Simulation summary

r²SCAN gives LaRu₂Si₂N (space group #139) ([110] axis strained uniaxially by +1.5%) (remark: without LO-TO splitting) a maximum zone-center phonon frequency (no LO-TO splitting) of 975 1/cm.
PBEsol gives Sc₂HfZn (space group #123) a second-order elastic constant C13 of 64.04 GPa, a second-order elastic constant C33 of 111.0 GPa, a second-order elastic constant C44 of 63.07 GPa, a ν_H of 0.270, an isotropic aggregate V_P of 4.481 km s⁻¹ and a polycrystalline shear wave velocity of 2.515 km s⁻¹.
r2SCAN+SOC gives Nb3Ta2Mo2 (space group R-3m) an average volume per atom of 17.2 Å^3/atom.
PET-OMat-S (machine-learned potential) predicts that Mg₂YCo₂ (space group #139) has a shear modulus (VRH average) of 27.69 GPa, a Hill-averaged Young's modulus of 73.64 GPa, a second-order elastic constant C11 of 98.13 GPa, a second-order elastic constant C12 of 68.00 GPa, a second-order elastic constant C13 of 50.38 GPa and a second-order elastic constant C33 of 114.4 GPa.
HSE06+D3(BJ) gives ordered In₀.₅Ga₀.₅S (space group #160) ([0001] axis strained uniaxially by -1%) a softest optical mode frequency at q = 0 (negative if unstable) of 28.03 1/cm.
LDA gives Cs₂MoOF₅ (space group #107) ((001) biaxial strain, ε_∥ = -3.6%, ε_⊥ = 0) a calculated band-gap energy of 0.81 eV.
PBEsol predicts that LuGaB₂O₆ (space group #148) has a low-frequency dielectric constant of 12.2.
PET-OMAD-S (machine-learned potential) gives SrPdSb (space group #187) ([1-100] axis strained uniaxially by +2%) (remark: without LO-TO splitting) a maximum zone-center phonon frequency (no LO-TO splitting) of 190 1/cm.
vdW-DF-cx predicts that PtGaSi (space group F-43m) has a ΔH_f of -0.46 eV/atom.
PBEsol gives LaBiAl2O6 (space group R3) (+2% biaxial strain in the (0001) plane) a calculated smallest valence-to-conduction band gap at the same k-point of 3.128 eV.
PBEsol predicts that CaCu₂SiP (space group #107) has a bulk modulus B of 105 GPa.
SOGGA predicts that ordered Ta₀.₅Nb₀.₅C (space group #174) has a DOS within ~0.4 eV of E_F of 0.508 states/eV per atom.
r2SCAN+SOC predicts that Sc4PdAg (space group Cmmm) has a DOS within ~0.2 eV of E_F of 1.498 states/eV per atom.
PBEsol gives TiVC (space group #31) an isotropic aggregate V_P of 8.668 km s⁻¹, a polycrystalline shear wave velocity of 4.882 km s⁻¹ and a Debye temperature (elastic) of 710.8 K.
PBEsol gives K2Ag2ThS4 (space group C2/m) an average volume per atom of 24.3 Å^3/atom.
PBEsol gives SrAgZn₂Al (space group #44) (remark: without LO-TO splitting) a maximum zone-center phonon frequency (no LO-TO splitting) of 236 1/cm.
r²SCAN predicts that orthorhombic NiSi (space group #62) ((001) biaxial strain, ε_∥ = +4.5%, ε_⊥ = 0) has a calculated band-gap energy of 0.00 eV. As measured, unstrained NiSi (Pnma) has a band gap of 0 eV (a metal, no gap).
PBEsol gives NaF3 (space group R-3m) a ΔH_f of -1.34 eV/atom.
r2SCAN-L gives L10 FePt ([100] axis strained uniaxially by +3%) a DOS within ~0.2 eV of E_F of 0.700 states/eV per atom, an avg. Fermi velocity v_F of 4.684 10⁵ m/s, a spin polarization near the Fermi level of -52.61 %, a maximum site-projected spin moment of 3.061 μ_B and a uniaxial normal stress (compression negative) of 7.061 GPa. In the lab, FePt (P4/mmm) shows an ordered moment of 2.8 μB (for Fe, by neutron diffraction, on a bulk sample).
PBEsol predicts that MgPb₂Sn₂Te₅ (space group #44) has an average volume per atom of 31.1 Å^3/atom.
LDA predicts that RbCsPtC₂ (space group #156) (remark: without LO-TO splitting) has a maximum zone-center phonon frequency (no LO-TO splitting) of 1829 1/cm.
r²SCAN predicts that half-Heusler TiNiSb has a calculated band-gap energy of 0.00 eV.
PET-OMat-S+D3(BJ) (machine-learned potential) gives ZrS₂ (space group #186) an average volume per atom of 22.1 Å^3/atom.
r²SCAN predicts that ordered LaAuZn₂In₀.₅Ga₀.₅ (space group #21) has an average volume per atom of 20.8 Å^3/atom.